DFT results

Task: estimate the HSE03 result for LaPdPtGe2 (space group C2).
Answer: mean density of states in a window of roughly ±0.4 eV centred on E_F 0.426 states/eV per atom

Task: estimate the OFR2 result for CaInAlSe4 (space group I-4) (ε_biax = +2% in the (100) plane).
Answer: electron effective mass m* 0.30 m0

Q: What does HISS+SOC give for C4H20B4Br2N2O6 (space group P-1) (under an applied pressure of 3 GPa)?
A: The calculated lowest direct band-gap energy E_dir is 5.556 eV.

Task: estimate the r2SCAN result for Ba2Cu4Sn3Bi (space group P-4m2) (remark: doubtful).
Answer: mean density of states in a window of roughly ±0.2 eV centred on E_F 0.517 states/eV per atom

Q: What does r2SCAN+D3(BJ) give for InGaS3 (space group Cmc21) (uniaxial strain ε = -1% along [001])?
A: The length of lattice vector a is 3.771 Å, the lattice constant b is 19.25 Å, the cell parameter along the c axis is 6.092 Å, the theoretical density is 4.217 g/cm³, the mean nearest-neighbour (NN) spacing is 2.324 Å and the d_min(In–first shell) is 2.540 Å.
When InGaS3 (Cmc21) is measured, a = 3.811, b = 19.06, c = 6.194 Å (on the paper's own axes).

Task: estimate the r2SCAN result for Mo2NiPt (space group Pmm2) (under an applied pressure of 4 GPa).
Answer: average volume per atom 13.9 Å³/atom

Q: What does HSE06 give for H4FeNBr3 (space group P63)?
A: The magnetization M is 0.44 μ_B/atom.

Q: What does r2SCAN+SOC give for SrCa3Ge6 (space group Pm)?
A: The average volume per atom is 28.5 Å³/atom.

Q: What does PBEsol give for Sr2CaMgCl8 (space group Cmmm) (-1% biaxial strain in the (100) plane)?
A: The calculated energy gap is 4.73 eV.

Q: What does HSE06 give for Pb7S5Se2 (space group R-3m) (under an applied pressure of 4 GPa)?
A: The calculated lowest direct band-gap energy E_dir is 0.559 eV.

Q: What does HSE06 give for Ti6NiAl (space group Pm-3)?
A: The mean density of states in a window of roughly ±0.2 eV centred on E_F is 0.771 states/eV per atom.

Task: estimate the r2SCAN result for Mo2Si (space group P-31m).
Answer: average volume per atom 17.6 Å³/atom

Q: What does r2SCAN give for HfTiP (space group P-62m)?
A: The length of lattice vector a is 6.770 Å, the cell parameter along the c axis is 3.618 Å, the theoretical density is 8.925 g/cm³, the mean nearest-neighbour (NN) spacing is 2.584 Å, the d_min(Hf–first shell) is 2.733 Å and the longest Hf bond length in the first coordination shell is 3.019 Å.

Task: estimate the PET-OMat-S+D3(BJ) (machine-learned potential) result for Te2Se (space group R3m) (ε_biax = +2.4% in the (0001) plane).
Answer: energy relative to the unstrained structure 7.977 meV/atom and average in-plane normal stress (+ tensile, − compressive) 1.650 GPa

Q: What does PBEsol give for Rb2FeSe2 (space group Ibam)?
A: The Hill-averaged shear modulus G_H is 9.48 GPa, the Hill Young's modulus E_H is 24.91 GPa, the highest spin magnetic moment among all atomic sites is 3.236 μB, the Poisson's ratio (Voigt–Reuss–Hill average) is 0.314, the polycrystalline longitudinal sound velocity is 2.894 km s⁻¹ and the transverse wave speed c_T in a polycrystalline solid is 1.508 km s⁻¹.

Q: What does LDA give for ZrTiSi (space group P4/nmm)?
A: The average volume per atom is 17.0 Å³/atom.

Task: estimate the WC result for Cs2LiNF6 (space group Fm-3m) (under an applied pressure of 6 GPa) (remark: doubtful).
Answer: orientationally averaged effective hole mass (harmonic average) 2.704 m0

Q: What does PBEsol+SOC give for Gd2MoO6 (space group I-42m)?
A: The magnetization M is 1.55 μ_B/atom.

Task: estimate the EAM (force field) result for Co4Fe5Ni (space group P2/m) (remark: doubtful).
Answer: average volume per atom 11.4 Å³/atom

Q: What does OFR2 give for Fe3GeO4 (space group I-42m) (under an applied pressure of 1.5 GPa) (remark: not the ground state)?
A: The magnetization M is 1.50 μ_B/atom.

Task: estimate the PBEsol result for Pd2AuMg (space group P42/mmc) (uniaxial strain ε = +1% along [110]).
Answer: mean density of states in a window of roughly ±0.4 eV centred on E_F 0.305 states/eV per atom, energy relative to the unstrained structure 0.521 meV/atom and uniaxial stress σ (positive in tension) 1.371 GPa

Q: What does PBEsol give for full-Heusler FeCo2Ge (ε_biax = -2% in the (110) plane)?
A: The average volume per atom is 11.0 Å³/atom.

Task: estimate the PBE0 result for C7H6N4Te (space group P-1).
Answer: calculated lowest direct band-gap energy E_dir 3.057 eV

Q: What does OFR2 give for Cs2AgRhCl6 (space group Fm-3m)?
A: The formation energy from the elements is -1.34 eV per atom.

Q: What does HSE06 give for SrGa2AsPO7 (space group R3) (lattice fixed to that of CaGa2AsPO7)?
A: The calculated energy gap is 5.14 eV.

Task: estimate the PBEsol result for GdYP2 (space group R-3m).
Answer: average volume per atom 22.3 Å³/atom

Task: estimate the PBEsol result for Zn3Hg5Se4Te4 (space group Cm) (P1 ordered phase, 58% dissimilar pairs).
Answer: average volume per atom 29.1 Å³/atom

Task: estimate the PET-OMAD-S (machine-learned potential) result for BaLi2HfSe4 (space group I-42m) (remark: without LO-TO splitting).
Answer: highest phonon wavenumber at q = 0 (without LO–TO splitting) 293 cm⁻¹

Task: estimate the HSE06 result for Sr2InBi5 (space group I4/mmm) (started as I4/mmm).
Answer: calculated energy gap 0.00 eV

Q: What does PBEsol give for Ta5Cr4Co (space group P4/mmm)?
A: The theoretical density is 13.66 g/cm³, the mean nearest-neighbour (NN) spacing is 2.637 Å, the length of lattice vector a is 3.063 Å, the cell parameter along the c axis is 15.18 Å and the mean bond length between the Cr site and its 8 nearest neighbours is 2.646 Å.

Q: What does r2SCAN give for SrCa3O12 (space group C2)?
A: The theoretical density is 3.268 g/cm³, the mean nearest-neighbour (NN) spacing is 1.694 Å, the length of lattice vector a is 13.05 Å, the lattice constant b is 5.752 Å, the cell parameter along the c axis is 6.122 Å and the interaxial angle β in the conventional cell is 117.9 deg.

Task: estimate the LDA result for wurtzite MgTe (space group P63mc).
Answer: orientationally averaged effective hole mass (harmonic average) 0.437 m0